When ordered In$_{0.25}$Ga$_{0.75}$P (space group P3m1) is calculated with PBEsol, the ΔE$_f$ is -0.3 eV per atom. We ran PBEsol on RuFe3N (space group C2) (remark: doubtful: it includes the strain energy of another functional's geometry) and found that its ΔE$_f$ is 0.2 eV per atom. When Mo$_3$SiC$_4$ (space group P$\bar{4}$3m) is calculated with SevenNet-l3i5 (machine-learned potential), the ΔE$_f$ is 0.4 eV per atom. We ran LAK on CuSc$_2$SiN$_4$ (space group P$\bar{6}$m2) (remark: doubtful: it includes the strain energy of another functional's geometry) and found that its ΔE$_f$ is -0.8 eV per atom. We ran PW91 on TiZrO4 (space group I41/a) (remark: doubtful: it includes the strain energy of another functional's geometry) and found that its ΔE$_f$ is -3.3 eV per atom. Experimentally, TiZrO4 (orthorhombic alpha-PbO2 type, disordered, Pbcn) has a formation enthalpy of -2015 kJ/mol, or -3.481 eV/atom (powder, 298 K, oxide-melt solution calorimetry with tabulated oxide enthalpies). We ran PBE on ordered Cd$_{0.25}$Zn$_{0.75}$S (space group Pm) (remark: doubtful: it includes the strain energy of another functional's geometry) and found that its ΔE$_f$ is -0.8 eV per atom. When ScRh5 (space group P6/mmm) is calculated with r2SCAN (remark: doubtful: it includes the strain energy of another functional's geometry), the ΔE$_f$ is -0.2 eV per atom. We ran PBE on Cd$_3$SeTe$_2$ (space group P3m1) and found that its ΔE$_f$ is -0.5 eV per atom. We ran PBEsol on Ba$_2$SbVO$_6$ (space group Fm$\bar{3}$m) and found that its ΔE$_f$ is -2.4 eV per atom. We ran SevenNet-l3i5 (machine-learned potential) on Co$_3$Ti$_3$GeSi$_2$ (space group P$\bar{6}$) and found that its ΔE$_f$ is -0.8 eV per atom. When Al$_2$InSb$_2$As (space group Imm2) is calculated with LDA, the ΔE$_f$ is -0.2 eV per atom. When AlCdZr$_4$C$_2$ (space group P$\bar{6}$m2) is calculated with PBE, the ΔE$_f$ is -0.7 eV per atom. We ran PBE on PbSi$_2$CGe$_2$ (space group P3m1) (remark: doubtful: the cells may differ in a second way, such as a distortion that only some of them made, so their differences needn't come from the stated change) and found that its ΔE$_f$ is 0.3 eV per atom. When HfPt$_2$Si (space group P2$_1$/m) is calculated with PBE, the ΔE$_f$ is -0.9 eV per atom. We ran PBEsol on ZnSnSeTe (space group Pm) and found that its ΔE$_f$ is -0.3 eV per atom. We ran PBE+D3(BJ) on WReS$_2$Se$_2$ (space group P3m1) and found that its ΔE$_f$ is -0.5 eV per atom. When ordered PbS$_{0.5}$Te$_{0.5}$ (space group R$\bar{3}$m) is calculated with PET-MAD-S 1.6 (machine-learned potential), the ΔE$_f$ is -0.6 eV per atom. We ran r2SCAN on Lu4Se3S (space group Pm-3m) and found that its ΔE$_f$ is -1.8 eV per atom. We ran PBE on CoFe (space group R-3m) and found that its ΔE$_f$ is 0.1 eV per atom. We ran PET-OMat-S+D3(BJ) (machine-learned potential) on a two-dimensional crystal of ZrSSe and found that its ΔE$_f$ is -1.4 eV per atom. We ran PBE on Pd$_3$PtSi$_4$ (space group Amm2) (remark: doubtful: it includes the strain energy of another functional's geometry) and found that its ΔE$_f$ is -0.5 eV per atom. When Fe$_2$NdSb$_2$ (space group I4/mmm) is calculated with PBE, the ΔE$_f$ is -0.3 eV per atom. When T1-phase sodium niobate (space group Cmcm) is calculated with MACE-MPA-0 (machine-learned potential), the ΔE$_f$ is -2.6 eV per atom. In the lab, NaNbO3 (orthorhombic, Pbcm) shows a formation enthalpy of -2.668 eV/atom (298 K). When ordered Mg$_{0.5}$Zn$_{0.5}$O (space group Cm) (Cm ordering, 50% unlike pairs) is calculated with RPBE, the ΔE$_f$ is -2.0 eV per atom.